Simulation summary

At the vdW-DF level, CoSbO4 (Imma, #74) shows a calculated bandgap energy of 0.9 eV.
At the PBE+D3(BJ) level, a 2D form of titanium sulfide (TiS3) (P21/m, #11) (2 monolayers) shows a calculated bandgap energy of 0.3 eV. When bulk TiS3 (P21/m) is measured, the band gap is 1.07 eV (optical absorption).
At the GGA-PBE level, the (11-20) surface of cerium silver zinc arsenide (CeAgZnAs2) (P3m1, #156) (film 6.5 angstroms in thickness) (remark: doubtful: the gap is so narrow that the bands may be crossed or inverted) shows a calculated bandgap energy of 0.0 eV.
At the r²SCAN level, AlIn2GaPAs3 (Pm, #6) shows a calculated bandgap energy of 1.0 eV.